Simulation summary

BaTa2As2O11 (R-3m), +1.2% biaxial strain in the (11-20) plane; DFT-PBEsol (remark: without LO-TO splitting); highest phonon wavenumber at q = 0 (without LO–TO splitting): 1035 cm^-1
Mn₂CaNAs (Cmcm, no. 63); DFT (LDA) (remark: not the ground state); N(E) within ~0.4 eV of E_F: 0.641 states/eV per atom; DOS spin polarization near E_F: -24.52 %; maximum site-projected spin moment: 1.372 μ_B
KCs₃H₃Br (Pmmm, no. 47); DFT-r2SCAN (remark: doubtful); hole effective mass (harmonic mean over directions): 1.868 mₑ
GaAu₂Y₃ (P4/mmm, no. 123), uniaxial [100] strain of +1.5%; HSE12s+SOC; computed band-gap energy: 0.00 eV
ZnPb₄S₄Te (Imm2, no. 44); DFT-r2SCAN; ΔE_f: -0.45 eV/atom
ZrBi₂CaO₆ (R3, no. 146), at 6 GPa; r2SCAN0; computed band-gap energy: 5.21 eV
Cu₃Ti (Fm3̄m, no. 225); DFT (LDA); N(E) within ~0.2 eV of E_F: 0.765 states/eV per atom; Fermi velocity averaged over the Fermi surface: 3.290 10⁵ m/s
TiO (P-62m); v2-sregTM; N(E) within ~0.2 eV of E_F: 0.125 states/eV per atom
ordered Si₀.₅Sn₀.₅O₂ (Cmmm, no. 65); PET-OMAD-S (machine-learned potential); volume: 9.9 Å³ per atom
HgSnBiP (I212121); DFT-PBEsol (remark: doubtful: the average over energy may be far from the value at the Fermi level itself, and can even change the other way); N(E) within ~0.2 eV of E_F: 0.200 states/eV per atom
AgPtMg₂ (Fm3̄m, no. 225); DFT-PBEsol; volume: 16.4 Å³ per atom
IrPt5 (P4/mmm); DFT-PBEsol; N(E) within ~0.4 eV of E_F: 1.412 states/eV per atom; frequency of the highest optical mode at Γ in the computed cell: 195.4 cm^-1
boron sulfide (Cmc2₁, no. 36), +1% strain along the [100] axis, no transverse cell relaxation; r2SCAN+D3(BJ); static dielectric constant ε_0: 8.0
ordered Hf₀.₅Zr₀.₅Si₀.₅Ge₀.₅O₄ (I4̄m2, no. 119); DFT (LDA) (remark: doubtful); effective mass of electrons: 2.04 mₑ
ZnHg₂MgCd₂S₆ (Cm, no. 8); SevenNet-0 (machine-learned potential); volume: 24.9 Å³ per atom
iron chromium sulfide (C2/m, no. 12), at 3 GPa; DFT-HSE06; volume: 13.1 Å³ per atom [measured: FeCr2S4 (Fd-3m) at ambient pressure: volume = 17.85 Å³/atom (diffraction)]